When GdAg2In (space group Fm-3m) is calculated with GGA-PBEsol, the a-axis length is 6.921 Å, the crystallographic density Dx is 9.772 g/cm^3, the ⟨dNN⟩ is 2.997 Å, the distance from gadolinium to the closest atom in its first coordination shell is 2.997 Å and the longest Gd–X distance (X = first-shell neighbor) is 2.997 Å. Measurements on it find a = 6.965 Å.
When Si₂HfVN₄ (space group R3m, rhombohedral) is calculated with PET-OMat-S (machine-learned potential) (remark: without LO-TO splitting), the highest Γ-point phonon frequency is 680 cm⁻¹.